Task: estimate the r²SCAN result for tetragonal Ni8Ru [I4/mmm, #139].
Answer: ruthenium site moment 1.55 Bohr magnetons

Task: estimate the r²SCAN+rVV10 result for monoclinic PaS6Sc2Tl2 [C2/m, #12].
Answer: protactinium site moment 0.87 Bohr magnetons

Task: estimate the r²SCAN result for trigonal Co2Fe [P-3m1, #164].
Answer: iron site moment 3.00 Bohr magnetons

Task: estimate the r²SCAN result for hexagonal AuSn3Y5 [P6_3/mcm, #193].
Answer: tin site moment -0.04 Bohr magnetons

Q: What does r²SCAN give for Ba2GdNbO6 double perovskite [I4/m, #87]?
A: The gadolinium site moment is 6.84 Bohr magnetons.

Q: What does r²SCAN+rVV10 give for TlGdI4 [P-1]?
A: The gadolinium site moment is 7.02 Bohr magnetons.

Task: estimate the r²SCAN result for CoRhPt2 [P4/mmm].
Answer: cobalt site moment 2.25 Bohr magnetons, rhodium site moment 0.54 Bohr magnetons and platinum site moment 0.27 Bohr magnetons

Task: estimate the r²SCAN result for NpZn3P3 [P63/mmc].
Answer: neptunium site moment 3.61 Bohr magnetons

Q: What does r²SCAN+U give for Na4NiF6 [R-3c]?
A: The nickel site moment is 1.73 Bohr magnetons and the fluorine site moment is 0.04 Bohr magnetons.

Q: What does r²SCAN give for cubic CdNi4Y [F-43m, #216]?
A: The yttrium site moment is -0.05 Bohr magnetons and the nickel site moment is 0.21 Bohr magnetons.

Task: estimate the r²SCAN result for rhombohedral F12Na2ScZn3 [R-3m, #166].
Answer: zinc site moment 0.09 Bohr magnetons

Task: estimate the r²SCAN+rVV10 result for trigonal Br6PuSrTl [P-31c, #163].
Answer: plutonium site moment 4.80 Bohr magnetons

Q: What does r²SCAN give for Ni3VS4 [P-43m]?
A: The nickel site moment is 0.77 Bohr magnetons, the vanadium site moment is -0.03 Bohr magnetons and the sulfur site moment is 0.10 Bohr magnetons.

Task: estimate the r²SCAN result for rhombohedral Fe9HfNb2 [R-3m, #166].
Answer: hafnium site moment -0.42 Bohr magnetons and niobium site moment -0.70 Bohr magnetons

Q: What does r²SCAN give for tetragonal Fe8Ge [I4/mmm, #139]?
A: The germanium site moment is -0.10 Bohr magnetons.

Q: What does r²SCAN give for monoclinic Na3Rh2Se6V [C2/m, #12]?
A: The vanadium site moment is 1.85 Bohr magnetons.

Q: What does r²SCAN give for tetragonal TaTiZn2 [P4/mmm, #123]?
A: The titanium site moment is 0.74 Bohr magnetons.

Q: What does r²SCAN give for monoclinic Ga4Hf2V3 [P2_1/c, #14]?
A: The hafnium site moment is -0.12 Bohr magnetons.

Task: estimate the r²SCAN+rVV10 result for tetragonal CCl15Pa6 [I4mm, #107].
Answer: carbon site moment -0.04 Bohr magnetons

Task: estimate the r²SCAN+rVV10 result for orthorhombic C12H12CoN10O2 [Aea2, #41].
Answer: cobalt site moment 2.57 Bohr magnetons

Q: What does r²SCAN+U+rVV10 give for monoclinic CrCsF6H2 [C2/c, #15]?
A: The chromium site moment is 2.38 Bohr magnetons.

Q: What does r²SCAN give for FeCo7 [P4/mmm]?
A: The iron site moment is 2.99 Bohr magnetons.

Task: estimate the r²SCAN result for monoclinic CoGe2Y2 [C2/m, #12].
Answer: cobalt site moment 1.20 Bohr magnetons

Task: estimate the r²SCAN result for cubic EuPtSi [P2_13, #198].
Answer: europium site moment 6.80 Bohr magnetons

Task: estimate the r²SCAN+U result for triclinic NiO15V9 [P-1, #2].
Answer: nickel site moment -1.63 Bohr magnetons

Q: What does r²SCAN give for rhombohedral AmF6Fr2Rb [R-3m, #166]?
A: The americium site moment is 5.37 Bohr magnetons.

Task: estimate the r²SCAN result for lacunar spinel AlS8V4 [F-43m, #216].
Answer: vanadium site moment 1.15 Bohr magnetons

Q: What does r²SCAN+U give for trigonal Nb2O9Sr3Ti [P-3m1, #164]?
A: The titanium site moment is 0.06 Bohr magnetons.

Q: What does r²SCAN give for hexagonal CoGeMn [P-62m, #189]?
A: The manganese site moment is 3.55 Bohr magnetons and the cobalt site moment is 1.35 Bohr magnetons.
Experiment gives CoGeMn (hexagonal Ni2In-type, P63/mmc) an ordered moment of 2.4 μB (for Mn, NMR) and an ordered moment of 0.4 μB (for Co, NMR).

Task: estimate the r²SCAN result for monoclinic CuNa4O3 [Cc, #9].
Answer: copper site moment 0.57 Bohr magnetons

Q: What does r²SCAN give for MoPt6Ga [P4/mmm]?
A: The molybdenum site moment is 0.91 Bohr magnetons.

Q: What does r²SCAN give for TiNbVSn [F-43m]?
A: The titanium site moment is 1.25 Bohr magnetons, the niobium site moment is 0.48 Bohr magnetons and the vanadium site moment is -1.98 Bohr magnetons.